r²SCAN+D3(BJ) run on InAl3O4Cl4 (Fmm2) finished: volume = 16 Å³/atom
HSE06 run on GaY2P (C2/m) finished: volume = 24 Å³/atom
PET-OMat-S+D3(BJ) (machine-learned potential) run on AlMnAgTe3 (Cm) (remark: not the ground state) finished: volume = 30 Å³/atom
r²SCAN run on YLi2NaP2 (P-3m1) finished: volume = 18 Å³/atom
PET-OMat-S (machine-learned potential) run on GaSc3LuN5 (R3m) finished: volume = 12 Å³/atom
WC run on MnLaSi3 (I4mm) finished: volume = 17 Å³/atom
PET-OMat-S (machine-learned potential) run on MgSr2SbAs (Cmc2_1) finished: volume = 32 Å³/atom
r²SCAN run on In7As2Sb5 (R3m) finished: volume = 33 Å³/atom
r²SCAN-L run on alpha-SnS (Pnma) finished: volume = 26 Å³/atom; vs observed: volume 24.19 Å³/atom (diffraction)
r²SCAN run on Zn2HgMgS4 (I-42m) finished: volume = 22 Å³/atom
MS-PBEl run on CSi3 (P-4m2) finished: volume = 15 Å³/atom
r²SCAN+rVV10 run on 3R-AlCuO2, (10-10) plane strained biaxially by +1% finished: volume = 10 Å³/atom; vs observed: unstrained AlCuO2 (R-3m): volume 10.04 Å³/atom (diffraction)
HSE06 run on CuRb3I2 (Immm), (001) plane strained biaxially by +1% finished: volume = 51 Å³/atom
PET-OMAD-S (machine-learned potential) run on chalcopyrite CuBSe2 (I-42d) finished: volume = 17 Å³/atom
OFR2 run on NaBaN (I4mm) finished: volume = 20 Å³/atom
PET-MAD-S 1.6 (machine-learned potential) run on PbZrLa (P4/nmm) finished: volume = 30 Å³/atom
LDA run on Mg3CdO4 (C2/m) finished: volume = 10 Å³/atom
PET-OMAD-S (machine-learned potential) run on In2NAs (P-4m2), (001) plane strained biaxially by -2.4% finished: volume = 21 Å³/atom
MEAM (force field) run on fcc Ir (Fm-3m), -1.6% biaxial strain in the (111) plane finished: volume = 14 Å³/atom; vs observed: unstrained Ir (Fm-3m): volume 14.15 Å³/atom (diffraction)
HSE06 run on RhSc6P2 (P-62m) finished: volume = 19 Å³/atom
r²SCAN run on BaCdPt2Al (I-4m2) finished: volume = 23 Å³/atom
r²SCAN run on MnW2Co3Pt3Ni3 (P-1) finished: volume = 13 Å³/atom
PET-OMAD-S (machine-learned potential) run on In2Hf2N (R-3m), under 8 GPa pressure finished: volume = 17 Å³/atom
r²SCAN run on Cd5S3Te2 (I-4m2), uniaxially strained by -0.75% along [001] finished: volume = 29 Å³/atom
LDA run on Sc2RbCl7 (Cmmm), (001) plane strained biaxially by +1.5% finished: volume = 25 Å³/atom
PET-OMat-S (machine-learned potential) run on LuKCs2Cl6 (Fm-3m) finished: volume = 35 Å³/atom
LDA run on Sn3SiGe4 (Cm), at 1 GPa finished: volume = 25 Å³/atom
MACE-MPA-0 (machine-learned potential) run on MgAs2S6 (C2/m) finished: volume = 23 Å³/atom
HSE06+D3 run on GaCl2Br (C2/m) finished: volume = 33 Å³/atom
PET-OMat-S+D3(BJ) (machine-learned potential) run on MgTe (R-3m), -1% uniaxial strain along [11-20] finished: volume = 32 Å³/atom; vs observed: unstrained MgTe (P63mc): volume 32.42 Å³/atom (diffraction)
PBEsol run on Co3Ru3NbTa (P4mm) finished: volume = 13 Å³/atom
r²SCAN run on HgZnTe2 (Pmn2_1), under 1 GPa pressure finished: volume = 31 Å³/atom